* orthorhombic Al₂NdNi (No. 63): r2SCAN meta-GGA average formation energy E_f for a vacancy set 2.15 eV
* NbSb7F40 (P-1): rev-vdW-DF2 magnetic moment per atom 0.00 Bohr magnetons per atom
* rhombohedral Ge₁₆O₄₈PbZn₁₅ (No. 146): r2SCAN, without spin-orbit coupling, at 300 K DOS effective mass of electrons mde 0.35 m_e, valence-band DOS effective mass 10.17 m_e
* hexagonal HfMn₆Sn₆ (No. 191): r2SCAN meta-GGA maximum magnetic moment on an individual atom 3.59 μ_B, volume magnetization μ0M 0.00 T, absolute spin polarisation at the Fermi level 0.00 %, E(lowest non-FM order) − E(FM) -30 meV per magnetic atom [expt.: ordered moment 2.18 μB (powder, for Mn, 2 K, neutron diffraction)]